Benchmark for L12 CoPt3

Volume: calculated: HSE12s 14.76 Å³/atom; PBE 14.67 Å³/atom; TPSS 14.44 Å³/atom; B3LYP 15.43 Å³/atom; vdW-DF2 16.27 Å³/atom; LDA 13.79 Å³/atom; OFR2 14.24 Å³/atom; PBEsol 14.04 Å³/atom; PBE0 14.67 Å³/atom; r2SCAN 14.5 Å³/atom; revPBE+D3 14 Å³/atom; vdW-DF3-opt2 14.36 Å³/atom; HSE06 14.63 Å³/atom; r²SCAN0 14.59 Å³/atom | expt.: 14.06 Å³/atom (diffraction)
Lattice constant a: calculated: PBE 3.886 Å; r²SCAN+D3 3.852 Å; PBE0 3.886 Å; OFR2 3.848 Å; PBEsol 3.828 Å; HSE06 3.883 Å; MS2 3.843 Å; optB86b-vdW 3.859 Å; BLYP 3.963 Å; r2SCAN 3.87 Å; B3LYP 3.952 Å; LAK 3.936 Å; r²SCAN+D4 3.86 Å; LDA 3.801 Å | expt.: 3.83 Å (cP4); 3.84 Å (L1_2); 3.831 Å (Cu3Au (L1_2) type, ordered at 700 C)
C44: calculated: r²SCAN0 132 GPa; r2SCAN 118 GPa; HSEsol 128 GPa; vdW-DF3-opt2 121 GPa; PBEsol 130.8 GPa; optB88-vdW 101.6 GPa; PET-OMat-S (machine-learned potential) 101.6 GPa; PBE 111 GPa; PBE0 127 GPa; LDA 143 GPa; r²SCAN+D4 122 GPa; HSE06 117 GPa; MS2 134 GPa; LAK 108 GPa | expt.: 102 GPa (L12 ordered (Cu3Au type), single crystal, 300 K, inelastic neutron scattering)
C11: calculated: vdW-DF2 214 GPa; PBEsol 367.4 GPa; r²SCAN+D3 355 GPa; BEEF-vdW 285 GPa; revPBE 305 GPa; PBE+D3 352 GPa; r²SCAN+D4 348 GPa; r²SCAN0 318 GPa; HSE06+D3 357 GPa; PBE 322 GPa; HSE06 285.1 GPa; r2SCAN 339 GPa; LDA 404 GPa; PBE0 282 GPa | expt.: 297 GPa (L12 ordered (Cu3Au type), single crystal, 300 K, inelastic neutron scattering)
Net moment: calculated: revTPSS 0.705 μB/atom; optB86b-vdW 0.718 μB/atom; PBE 0 μB/atom; HSE12s 0.91 μB/atom; vdW-DF 0.744 μB/atom; HSE06 0.811 μB/atom; r2SCAN 0.77 μB/atom; B3LYP 0.875 μB/atom; LDA 0.645 μB/atom; PBEsol 0.706 μB/atom; rev-vdW-DF2 0.718 μB/atom; vdW-DF-cx 0.71 μB/atom; PBE0 0.855 μB/atom; r²SCANh 0.823 μB/atom | expt.: 0.7 μB (saturation moment per atom); 0.61 μB (saturation moment per atom)